Calculated properties

compound  space group  system  theory  result  measured
SiC (silicon carbide)  Imm2  -  SevenNet-0 (machine-learned potential)  cell volume per atom 10.5 Å3/atom  SiC (R3m): volume = 10.36 Å³/atom (diffraction)
rutile hafnium oxide  P4_2/mnm  -  B3LYP  calculated energy band gap 5.95 eV  HfO2 (phase not stated): band gap = 6.0 eV (gate oxide)
rock-salt ZrN  Fm-3m  -  DFT-PBEsol  DOS near EF (about ±0.2 eV) 0.323 states/eV per atom; mean Fermi speed 10.44 10⁵ m/s; GH 159.2 GPa; Young's modulus E in the Hill approximation 399.1 GPa; C11 584.0 GPa; C12 113.1 GPa  shear modulus = 160 GPa, Young's modulus = 510 GPa (fcc), C11 = 471 GPa (295 K, neutron scattering), C12 = 88 GPa (295 K, neutron scattering)
LiAuCuAl  F-43m  -  DFT-PBEsol  length of lattice vector a 6.020 Å; ρ 8.966 g/cc; mean nearest-neighbour (NN) spacing 2.607 Å  -
MgHfHg6  P-6m2  -  PW91  DOS near EF (about ±0.2 eV) 0.447 states/eV per atom  -
W2MoO9  Cmmm  -  HSE06@PBE  calculated energy band gap 1.86 eV  -
Ir2PtNi  Pmmm  -  DFT (r2SCAN)  cell volume per atom 13.7 Å3/atom  -
MnP-type iron monophosphide  Pnma  +4.5% isotropic strain within the (001) plane  DFT (r2SCAN)  cell volume per atom 12.1 Å3/atom  unstrained FeP (Pnma): volume = 11.80 Å³/atom (diffraction)
InAlS3  C2/m  -  HSE06@PBE  calculated energy band gap 2.06 eV  -
BiGaO3  Pm-3m  -  DFT-PBEsol  electron effective mass 0.19 m_0  -
rock-salt CsF  Fm-3m  at 4 GPa  GW (G0W0@PBE)  calculated minimum direct band gap 8.298 eV  -
SmLaRh2Pt2  Imm2  -  PET-OMat-S (machine-learned potential)  cell volume per atom 19.3 Å3/atom  -